Simulation summary

According to WC, ordered Zn0.5Cd0.5Se (Cmmm, No. 65) has a theoretical band gap of 0.93 eV. When Zn0.5Cd0.5Se (alloy, F-43m) is measured, the band gap is 2.1 eV (experimental value quoted from Adachi's 2009 compilation).
According to rev-vdW-DF2, ScGaAlN3 (I4mm) (+4.5% biaxial strain in the (110) plane) has a theoretical band gap of 0.83 eV.
At the GW (G0W0@r²SCAN) level, NaPH2 (Imm2, No. 44) shows a theoretical band gap of 3.86 eV.
According to optB88-vdW, Mn4Ru2Al3Ga3 (I4/mmm) has a theoretical band gap of 0.00 eV.
According to CAM-B3LYP, β-BeO (+2% (110) biaxial strain, out-of-plane dimension fixed) has a theoretical band gap of 12.14 eV. When unstrained BeO (P63mc) is measured, the band gap is 10.6 eV.
At the DFT (r2SCAN) level, CoPt2Al4 (R-3m, No. 166) shows a theoretical band gap of 0.00 eV.
At the HSE12s level, KGaC2O6 (R-3, No. 148) shows a theoretical band gap of 6.38 eV.
According to hybrid DFT (HSE06), WC-type RuB (+1.2% biaxial strain parallel to (11-20)) has a theoretical band gap of 0.00 eV.